Task: estimate the hybrid DFT (HSE06) result for SnBr2 [Pnma] (-1.5% uniaxial strain along [001]).
Answer: computed band gap Eg 3.12 eV
In experiments on unstrained SnBr2 (Pnma), the band gap is 3.4 eV (powder, 300 K, diffuse reflectance).

Q: What does hybrid DFT (HSE06) give for LiNbO3-type zinc metatitanate [R3c] (under uniaxial strain of +2.4% in the [0001] direction)?
A: The computed band gap Eg is 4.61 eV.
Measurements on unstrained ZnTiO3 (R-3) find a band gap of 3.1 eV.

Q: What does WC give for PbBeZn2Se4 [P3m1]?
A: The computed band gap Eg is 0.34 eV.

Task: estimate the BEEF-vdW result for Au3Cd [I4/mmm] (-2% uniaxial strain along [110]).
Answer: computed band gap Eg 0.00 eV

Task: estimate the DFT (r2SCAN) result for MgIr2Si2 [Pmmn].
Answer: computed band gap Eg 0.00 eV

Task: estimate the r2SCANh result for SiHBr3 [P63] (at 4 GPa).
Answer: computed band gap Eg 5.51 eV

Task: estimate the vdW-DF-C09 result for chalcopyrite zinc tin antimonide (under uniaxial strain of +1.5% in the [100] direction).
Answer: computed band gap Eg 0.00 eV
When unstrained ZnSnSb2 (chalcopyrite, I-42d) is measured, the band gap is 0.4 eV.

Task: estimate the hybrid DFT (HSE06) result for gadolinium orthoniobate [I41/a] ((001)-plane biaxial strain: +1.2%).
Answer: computed band gap Eg 5.47 eV
When GdNbO4 (C2/c) is measured, the optical gap is 4.93 eV (from a fit that allows for excitons, at an unstated temperature, by diffuse reflectance, on a powder).